At the r²SCAN+D3(BJ) level, triclinic C12H12Br2Cl2AuN2 in P-1 (ε_[100] = -1.2%, uniaxial) shows a length of lattice vector a of 6.231 angstrom, a unit cell dimension b of 7.290 angstrom, a lattice constant c of 9.596 angstrom, a density of 2.672 g/cm^3, a mean NN distance of 1.312 angstrom and a d_min(Cl–first shell) of 1.720 angstrom.

According to r²SCAN, hexagonal V5Ge3 in P6_3/mcm (ε_[1-100] = +2%, uniaxial) (remark: doubtful) has a length of lattice vector a of 7.358 angstrom, a lattice constant c of 4.939 angstrom, a density of 6.876 g/cm^3, a mean NN distance of 2.481 angstrom, a d_min(Ge–first shell) of 2.477 angstrom and a d_max from Ge to its first coordination shell of 2.972 angstrom. Experimentally, unstrained V5Ge3 (P63/mcm) has a = 7.277, c = 4.963 Å (diffraction).

At the PBEsol level, trigonal Ti2WMoCo8 in P3m1 (external pressure of 1.5 GPa) shows a length of lattice vector a of 4.629 angstrom, a lattice constant c of 7.530 angstrom, a density of 10.07 g/cm^3, a mean NN distance of 2.418 angstrom, a d_min(W–first shell) of 2.683 angstrom and a d_max from W to its first coordination shell of 2.820 angstrom.

According to HSE06, Cs3Rb3Bi2 in P3m1 has a length of lattice vector a of 6.555 angstrom, a lattice constant c of 11.96 angstrom, a density of 4.003 g/cm^3, a mean NN distance of 3.872 angstrom, a d_min(Cs–first shell) of 3.944 angstrom and a d_max from Cs to its first coordination shell of 4.312 angstrom.

According to r²SCAN, triclinic Mg4Sn3GeN8 in P1 has a length of lattice vector a of 5.394 angstrom, a unit cell dimension b of 5.811 angstrom, a lattice constant c of 6.814 angstrom, a density of 4.960 g/cm^3 and a mean NN distance of 2.006 angstrom.

According to HSE06, SnCd3STe3 in P3m1 (-0.8% biaxial strain in the (11-20) plane) has a length of lattice vector a of 4.703 angstrom, a lattice constant c of 13.99 angstrom, a density of 5.352 g/cm^3, a mean NN distance of 2.762 angstrom, a d_min(S–first shell) of 2.557 angstrom and a d_max from S to its first coordination shell of 2.733 angstrom.

According to PBEsol, orthorhombic V2Rh3 in Immm has a length of lattice vector a of 2.701 angstrom, a unit cell dimension b of 3.586 angstrom, a lattice constant c of 13.74 angstrom, a density of 10.24 g/cm^3 and a mean NN distance of 2.582 angstrom.

According to HSE06, rhombohedral RbNa2Au3BiSb in R3m has a length of lattice vector a of 5.979 angstrom, a lattice constant c of 21.92 angstrom, a density of 7.728 g/cm^3 and a mean NN distance of 2.996 angstrom.

At the HSE06 level, 1:2 ordered perovskite Ba3MgTa2O9 (external pressure of 3 GPa) shows a length of lattice vector a of 5.734 angstrom, a lattice constant c of 7.048 angstrom, a density of 7.795 g/cm^3, a mean NN distance of 2.150 angstrom, a d_min(Ba–first shell) of 2.855 angstrom and a d_max from Ba to its first coordination shell of 2.895 angstrom. As measured, Ba3MgTa2O9 (1:2 ordered hexagonal perovskite, P-3m1) at ambient pressure has a = 5.774, c = 7.094 Å and a density of 7.636 g/cm³ (theoretical density from lattice parameters).

According to HSE06, monoclinic K2AuCuSe2 in C2/m ((010)-plane biaxial strain: -1.5%) has a length of lattice vector a of 14.79 angstrom, a unit cell dimension b of 4.960 angstrom, a lattice constant c of 5.201 angstrom, a density of 4.323 g/cm^3, a mean NN distance of 2.634 angstrom and a d_min(K–first shell) of 3.253 angstrom.

According to rVV10, C5H16N2O10P2 in P-1 (at 1 GPa) has a length of lattice vector a of 6.766 angstrom, a unit cell dimension b of 9.398 angstrom, a lattice constant c of 10.41 angstrom, a density of 1.841 g/cm^3, a mean NN distance of 1.144 angstrom and a d_min(O–first shell) of 0.981 angstrom.

According to r²SCAN, YRu2Cd3 in P6/mmm has a length of lattice vector a of 5.464 angstrom, a lattice constant c of 4.614 angstrom, a density of 8.743 g/cm^3, a mean NN distance of 2.824 angstrom, a d_min(Y–first shell) of 3.155 angstrom and a d_max from Y to its first coordination shell of 3.155 angstrom.

According to PBEsol, monoclinic Ru4Ir3RhCo2 in C2 has a length of lattice vector a of 4.570 angstrom, a unit cell dimension b of 13.15 angstrom, a lattice constant c of 4.570 angstrom, a density of 15.37 g/cm^3, a mean NN distance of 2.533 angstrom and an interaxial angle β in the conventional cell of 109.0 deg.

At the r²SCAN level, orthorhombic VPd5 in Cmmm shows a length of lattice vector a of 3.884 angstrom, a unit cell dimension b of 11.66 angstrom, a lattice constant c of 3.899 angstrom, a density of 10.97 g/cm^3, a mean NN distance of 2.710 angstrom and a d_min(V–first shell) of 2.702 angstrom.

At the HSE06 level, orthorhombic InGa4P3Sb2 in Imm2 shows a length of lattice vector a of 4.089 angstrom, a unit cell dimension b of 4.114 angstrom, a lattice constant c of 29.20 angstrom, a density of 4.936 g/cm^3, a mean NN distance of 2.471 angstrom and a d_min(In–first shell) of 2.549 angstrom.

According to r²SCAN, rhombohedral ZrTa2SiC4 in R3m has a length of lattice vector a of 3.141 angstrom, a lattice constant c of 30.81 angstrom, a density of 10.02 g/cm^3 and a mean NN distance of 2.179 angstrom.

According to HSE06+D3, monoclinic C2N4O4Te3 in C2/c (ε_[010] = -1.2%, uniaxial) has a length of lattice vector a of 14.39 angstrom, a unit cell dimension b of 9.032 angstrom, a lattice constant c of 9.233 angstrom, a density of 3.598 g/cm^3, a mean NN distance of 1.506 angstrom and a d_min(O–first shell) of 1.227 angstrom.

At the r²SCAN level, Ca4RuO6 in R-3c (-2.4% uniaxial strain along [0001]) shows a length of lattice vector a of 9.443 angstrom, a lattice constant c of 10.83 angstrom, a density of 4.259 g/cm^3, a mean NN distance of 2.136 angstrom, a d_min(O–first shell) of 2.012 angstrom and a d_max from O to its first coordination shell of 2.012 angstrom.

At the r²SCAN level, orthorhombic Sr2SnO4 in Fddd shows a length of lattice vector a of 6.841 angstrom, a unit cell dimension b of 11.02 angstrom, a lattice constant c of 13.12 angstrom, a density of 4.809 g/cm^3 and a mean NN distance of 2.113 angstrom.

According to HSE06, Li2MgSiS4 in I-4 (+2% biaxial strain in the (001) plane) has a length of lattice vector a of 5.697 angstrom, a lattice constant c of 10.10 angstrom, a density of 1.972 g/cm^3, a mean NN distance of 2.258 angstrom, a d_min(Si–first shell) of 2.130 angstrom and a d_max from Si to its first coordination shell of 2.130 angstrom.

At the r²SCAN+D3(BJ) level, monoclinic NbWS2Se2 in Pm ((001)-plane biaxial strain: +1.6%) shows a length of lattice vector a of 5.825 angstrom, a unit cell dimension b of 3.359 angstrom, a lattice constant c of 12.57 angstrom, a density of 6.737 g/cm^3, a mean NN distance of 2.484 angstrom and a d_min(S–first shell) of 2.432 angstrom.

At the r²SCAN level, orthorhombic HfTiRh6In4 in Amm2 ((001)-plane biaxial strain: -1%) shows a length of lattice vector a of 6.735 angstrom, a unit cell dimension b of 4.339 angstrom, a lattice constant c of 13.30 angstrom, a density of 11.13 g/cm^3, a mean NN distance of 2.710 angstrom and a d_min(Rh–first shell) of 2.667 angstrom.

At the HSE06+D3 level, GeF4 in I-43m (remark: doubtful: two programs disagree under rev-vdW-DF2) shows a length of lattice vector a of 5.473 angstrom and a mean NN distance of 1.690 angstrom. When it is measured, a = 5.485 Å (diffraction).

According to PBEsol, Ta4ReWMnCr in Pmm2 has a length of lattice vector a of 3.120 angstrom, a unit cell dimension b of 13.32 angstrom, a lattice constant c of 8.800 angstrom, a density of 16.35 g/cm^3 and a mean NN distance of 2.653 angstrom.

According to PBEsol, orthorhombic ordered Mg0.5Zn0.5O in Pmmn has a length of lattice vector a of 3.008 angstrom, a unit cell dimension b of 4.241 angstrom, a lattice constant c of 5.987 angstrom, a density of 5.292 g/cm^3 and a mean NN distance of 2.105 angstrom.

At the r²SCAN level, rhombohedral SnGe12Si in R3m shows a length of lattice vector a of 4.048 angstrom, a lattice constant c of 69.40 angstrom, a density of 5.152 g/cm^3, a mean NN distance of 2.457 angstrom, a d_min(Ge–first shell) of 2.404 angstrom and a d_max from Ge to its first coordination shell of 2.642 angstrom.

According to HSE06, rhombohedral ordered W0.5Mo0.5O3 in R3m ((0001)-plane biaxial strain: -0.5%) has a length of lattice vector a of 5.362 angstrom, a lattice constant c of 13.41 angstrom, a density of 5.607 g/cm^3, a mean NN distance of 1.762 angstrom, a d_min(Mo–first shell) of 1.753 angstrom and a d_max from Mo to its first coordination shell of 1.753 angstrom.

According to r²SCAN, tetragonal KLiSn4Cl10 in I422 (external pressure of 4.5 GPa) has a length of lattice vector a of 7.486 angstrom, a lattice constant c of 13.04 angstrom, a density of 3.979 g/cm^3, a mean NN distance of 2.708 angstrom, a d_min(Cl–first shell) of 2.640 angstrom and a d_max from Cl to its first coordination shell of 3.483 angstrom.

At the r²SCAN+D3(BJ) level, triclinic C3H6N8 in P-1 shows a length of lattice vector a of 6.128 angstrom, a unit cell dimension b of 6.986 angstrom, a lattice constant c of 7.872 angstrom, a density of 1.806 g/cm^3, a mean NN distance of 1.165 angstrom and a d_min(C–first shell) of 1.305 angstrom.

At the r²SCAN level, Ba2HgAsBi in Cmc21 shows a length of lattice vector a of 4.839 angstrom, a unit cell dimension b of 17.58 angstrom, a lattice constant c of 8.492 angstrom, a density of 6.981 g/cm^3 and a mean NN distance of 3.057 angstrom.

At the r²SCAN+rVV10 level, monoclinic ZrTiNi4Te6 in Pm shows a length of lattice vector a of 7.377 angstrom, a unit cell dimension b of 3.852 angstrom, a lattice constant c of 10.23 angstrom, a density of 6.772 g/cm^3, a mean NN distance of 2.547 angstrom and an interaxial angle β in the conventional cell of 106.0 deg.

At the r²SCAN+rVV10 level, orthorhombic Pb2SnS3 in Amm2 shows a length of lattice vector a of 12.57 angstrom, a unit cell dimension b of 4.113 angstrom, a lattice constant c of 11.69 angstrom, a density of 6.918 g/cm^3, a mean NN distance of 2.652 angstrom and a d_min(Sn–first shell) of 2.532 angstrom.